Simulation summary

rhombohedral ZnAlSbTe (No. 160) | PBEsol+D3 | calculated band gap: 1.06 eV
trigonal Ni₂Cu₂Ge (No. 164), lattice parameters set to Ni₂Zn₂Ge values | DFT (PBEsol) | c-axis resistivity–mean free path product: 9.085 10⁻¹⁶ Ω m²
Pb2HgSe2Te (P-3m1) | r²SCAN-L | mean atomic volume: 29.5 A^3/atom
orthorhombic Pt₂B (No. 58) | DFT-LDA | near-Fermi-level density of states (DOS, window half-width ≈ 0.2 eV): 0.237 states/eV per atom
rhombohedral NbW₃Ni₂Al₆ (No. 160) | r2SCAN meta-GGA | enthalpy of formation: -0.38 eV/atom
tetragonal Cs₂KOI (No. 123) | r2SCAN meta-GGA | electron band mass: 0.40 m0
tetragonal ordered MnRu₂Al₁.₅In₁.₅ (No. 139) | DFT-LDA | net magnetization: 0.53 μ_B/atom
tetragonal ordered Sr₀.₅Ca₁.₅Ga (No. 99) | DFT (PBEsol) | mean atomic volume: 30.5 A^3/atom
trigonal ordered Mg₀.₂₅Zn₀.₇₅Se₀.₇₅Te₀.₂₅ (No. 156) | PET-OMAD-S (machine-learned potential) | isotropic shear modulus μ (Hill approximation): 21.33 GPa | E_VRH: 56.53 GPa | second-order elastic constant C11: 84.77 GPa | second-order elastic constant C12: 41.87 GPa | second-order elastic constant C13: 33.12 GPa | second-order elastic constant C33: 98.74 GPa
MgZn4Se2Te3 (I-4m2), on the lattice of MgCd4Se2Te3 | HSE06 hybrid DFT | calculated band gap: 1.49 eV
rhombohedral Sc₂GeSe (No. 166), [0001], [11̄00] shear strain component = +2.25% | DFT-LDA | near-Fermi-level density of states (DOS, window half-width ≈ 0.2 eV): 0.252 states/eV per atom | mean carrier speed at the Fermi energy: 5.041 10⁵ m/s | strain energy E_s: 2.362 meV per atom | shear component of the stress tensor: 1.737 GPa
cubic Fr₂TlInBr₆ (No. 225) | PET-MAD-S 1.6+D3(BJ) (machine-learned potential) (remark: without LO-TO splitting) | ω_max(Γ): 171 cm-1
IrBiTe (P213) | DFT (PBEsol) | enthalpy of formation: -0.24 eV/atom
monoclinic ordered Mg₀.₂₅Cd₀.₅Hg₀.₂₅Te (No. 6), at 2 gigapascals | PET-OMat-S (machine-learned potential) (remark: without LO-TO splitting) | ω_max(Γ): 257 cm-1
K2NaP (F-43m) | HSE06 hybrid DFT | calculated band gap: 1.58 eV
2H-gold, uniaxially strained by -1% along [112̄0] | SevenNet-0 (machine-learned potential) (remark: without LO-TO splitting) | ω_max(Γ): 108 cm-1
orthorhombic Sr₂CdS₃ (No. 71) | r²SCAN+D3(BJ) | mean atomic volume: 24.7 A^3/atom
W3NbRh2 (Fmm2) | PET-MAD-S 1.6 (machine-learned potential) | lowest zone-center optical phonon frequency (negative if imaginary): 84.47 cm-1
trigonal Hf₂PtS₆ (No. 164) | rVV10 | lowest zone-center optical phonon frequency (negative if imaginary): 21.86 cm-1
cubic LiZrRuBi (No. 216) | SCAN+rVV10 | directional harmonic mean hole mass ⟨1/m_h*⟩⁻¹: 0.606 m0
LiZrPtIn (F-43m) | HLE16 | calculated minimum direct band gap: 0.882 eV
Cs2KInI4 (P2/m) | DFT (PBEsol) | enthalpy of formation: -1.38 eV/atom
rhombohedral CS₁₄ (No. 166), at 4.5 gigapascals | vdW-DF-cx | mean atomic volume: 20.2 A^3/atom [experiment: CS14 (R-3m) at ambient pressure: volume 25.30 Å³/atom (diffraction)]
rhombohedral CuSiAsSe (No. 160) | DFT (PBEsol) | lowest zone-center optical phonon frequency (negative if imaginary): 59.66 cm-1
trigonal Sc₃GaAl₂N₆ (No. 156) | evGW@r²SCAN | calculated band gap: 4.81 eV
tetragonal YCoZnAl₂ (No. 107) | r2SCAN meta-GGA | mean atomic volume: 17.2 A^3/atom
4H-silicon carbide | QSGW | calculated band gap: 3.48 eV [experiment: band gap 3.26 eV (4H polytype)]
tetragonal LiZnPSe₄ (No. 82), lattice parameters set to LiZnPS₄ values | HSE06 hybrid DFT | calculated band gap: 2.32 eV
monoclinic Al₂GaPO₇ (No. 8) | r²SCAN+D4 | maximum zone-centre vibrational frequency of the computational cell: 1186 cm-1 | ΔH_mix relative to Al₃PO₇ (R3m) and Ga₃PO₇ (R3m): 2.171 meV per atom
triclinic Ga₃Bi₃Te₄Se₂ (No. 2) | r2SCAN meta-GGA | volumetric mass density: 7.039 g/cc | mean NN distance: 2.993 Å | lattice constant a: 7.559 Å | b: 7.571 Å | unit-cell parameter c: 7.589 Å | average distance between Te and its 6 nearest neighbours: 3.131 Å
B20 RuGe, uniaxially strained by +1% along [111] | GW (G0W0@HSE06) (remark: doubtful) | calculated band gap: 0.52 eV [experiment: unstrained RuGe (B20 cubic, P213): band gap 0.15 eV (ceramic, electrical resistivity)]
tetragonal YZr₂N₃ (No. 139) | MS-B86bl | near-Fermi-level density of states (DOS, window half-width ≈ 0.2 eV): 0.263 states/eV per atom